DFT results

Task: estimate the DFT (r2SCAN) result for Nb4Zr2C3N3 in P3m1 (+2.4% isotropic strain within the (10-10) plane).
Answer: theoretical E_gap 0.0 eV

Task: estimate the GFN1-xTB (tight binding) result for In2GaAl2P5 in Cm.
Answer: modulus of rigidity (Hill average) 32.81 GPa and aggregate Young's modulus Y (VRH) 85.28 GPa

Task: estimate the PET-MAD-S 1.6 (machine-learned potential) result for hexagonal close-packed Al.
Answer: modulus of rigidity (Hill average) 30.14 GPa, aggregate Young's modulus Y (VRH) 80.96 GPa, stiffness matrix element C11 148.2 GPa, stiffness matrix element C12 75.07 GPa, stiffness matrix element C13 43.35 GPa and stiffness matrix element C33 155.7 GPa
Experimentally, Al (Fm-3m) has a Young's modulus of 70 GPa (thin rod). Experimentally, Al (fcc, Fm-3m) has a shear modulus of 26 GPa.

Q: What does hybrid DFT (HSE06) give for LaCuK2Cl6 in Fm-3m (external pressure of 2 GPa)?
A: The theoretical minimum vertical band gap is 4.240 eV.

Q: What does DFT (PBE) give for Au2RbK in Fm-3m (-1.6% isotropic strain within the (001) plane)?
A: The energy relative to the unstrained structure is 1.517 meV per atom and the mean in-plane stress σ_∥ (positive = tensile) is -0.384 GPa.

Task: estimate the DFT (PBE) result for rhombohedral FeBiO3 (remark: not the ground state).
Answer: V/N 12 A^3/atom
Experimentally, it has a volume of 12.36 Å³/atom (296 K, diffraction).

Q: What does DFT (PBEsol) give for Al2GaAsSb2 in Imm2?
A: The theoretical E_gap is 0.5 eV.

Q: What does r2SCAN+SOC give for VRuSb in F-43m (on the lattice of NbRuSb)?
A: The modulus of rigidity (Hill average) is 43.80 GPa, the aggregate Young's modulus Y (VRH) is 117.3 GPa, the stiffness matrix element C11 is 191.7 GPa, the stiffness matrix element C12 is 85.93 GPa, the stiffness matrix element C44 is 38.62 GPa and the Poisson's ratio (Voigt–Reuss–Hill average) is 0.339.

Task: estimate the DFT (PBEsol) result for Zr2CoNiIn in Cmmm (-0.75% biaxial strain in the (001) plane).
Answer: V/N 16 A^3/atom

Task: estimate the EAM (force field) result for AgPdTi2 in Pmm2.
Answer: V/N 17 A^3/atom

Q: What does DFT (r2SCAN) give for MnVRbO6 in Imma (remark: doubtful: it includes the strain energy of another functional's geometry)?
A: The formation energy from the elements is -1.8 eV atom⁻¹.

Task: estimate the DFT (r2SCAN) result for TiTa7Al2C6 in P3m1 (-1% biaxial strain in the (0001) plane).
Answer: electronic density of states near the Fermi level (within about 0.4 eV) 0.243 states/eV per atom, energy relative to the unstrained structure 4.204 meV per atom and mean in-plane stress σ_∥ (positive = tensile) -5.264 GPa

Task: estimate the DFT (PBEsol) result for In4Se3S in Pm-3m.
Answer: lattice parameter along the a axis 5.763 Å, D_calc 6.318 g/cm^3, mean nearest-neighbour distance 2.881 Å, smallest first-neighbour distance of sulfur 2.881 Å and longest S bond length in the first coordination shell 2.881 Å

Task: estimate the rev-vdW-DF2 result for NbWSe3Te in P3m1 (+3% isotropic strain within the (0001) plane).
Answer: perpendicular strain ε_⊥ along the (0001) normal -1.305 %

Task: estimate the WC result for ErSi2 in P6/mmm (under uniaxial strain of +2% in the [0001] direction).
Answer: magnetic moment 0.8 μB/atom

Task: estimate the DFT (LDA) result for NiTi3Si4 in Pm.
Answer: electronic density of states near the Fermi level (within about 0.2 eV) 0.486 states/eV per atom

Q: What does PET-MAD-S 1.6+D3(BJ) (machine-learned potential) give for MoWSSe3 in P3m1 (-0.75% isotropic strain within the (0001) plane)?
A: The V/N is 20 A^3/atom.

Q: What does mBJ give for TiPbSr2O6 in P4/mmm?
A: The m_e* is 0.25 mₑ.

Q: What does DFT (PBE) give for a sheet of Bi2STe2 (remark: doubtful)?
A: The electron affinity is 4.7 eV.

Q: What does WC give for Rb4Au7Sn2 in R-3m (+2.25% biaxial strain in the (11-20) plane)?
A: The V/N is 30 A^3/atom.
Measurements on unstrained Rb4Au7Sn2 (R-3m) find a volume of 29.88 Å³/atom (diffraction).

Q: What does PBE0 give for rutile SnO2?
A: The theoretical minimum vertical band gap is 3.084 eV.
As measured, SnO2 (P42/mnm) has a band gap of 3.5 eV (rutile).

Task: estimate the DFT (r2SCAN) result for ZrHfN2 in P-3m1 (under uniaxial strain of -0.75% in the [11-20] direction).
Answer: lattice parameter along the a axis 3.159 Å, c-axis length 10.92 Å, D_calc 10.53 g/cm^3, mean nearest-neighbour distance 2.262 Å, smallest first-neighbour distance of nitrogen 2.250 Å and longest N bond length in the first coordination shell 2.301 Å

Task: estimate the DFT (PBE) result for VTaS5 in Pm (external pressure of 0.5 GPa) (remark: doubtful).
Answer: largest atomic spin magnetic moment 0.362 μB

Q: What does DFT (r2SCAN) give for Mn3Ag2Na4O6 in C2/c?
A: The magnetic moment is 0.0 μB/atom.

Q: What does LAK give for Zn2AuHf3 in P-3m1?
A: The electronic density of states near the Fermi level (within about 0.2 eV) is 0.856 states/eV per atom.

Task: estimate the DFT (r2SCAN) result for SnCdLa2 in Amm2 (remark: doubtful: it includes the strain energy of another functional's geometry).
Answer: formation energy from the elements -0.7 eV atom⁻¹

Task: estimate the BLYP result for IrCo3 in Pmm2.
Answer: electronic density of states near the Fermi level (within about 0.2 eV) 1.157 states/eV per atom, ⟨v_F⟩ 2.736 10⁵ m/s, electron spin polarization in an energy window around E_F -26.74 % and largest atomic spin magnetic moment 1.793 μB

Q: What does LAK give for NiPdSi in P-62m?
A: The electronic density of states near the Fermi level (within about 0.2 eV) is 0.227 states/eV per atom.

Q: What does Tersoff (force field) give for SiGe in Pmma (+2% biaxial strain in the (010) plane)?
A: The lowest zone-center optical phonon frequency (negative if imaginary) is 181.7 cm^-1.

Q: What does DFT (PBE) give for HfZr3O8 in P-42m (-3% biaxial strain in the (110) plane, other dimensions held)?
A: The theoretical E_gap is 4.2 eV.

Q: What does DFT (LDA) give for TaV7N8 in Fmm2?
A: The V/N is 9 A^3/atom.

Q: What does PBE+U give for GdCo9Ge4 in I4/mcm?
A: The formation energy from the elements is -0.3 eV atom⁻¹.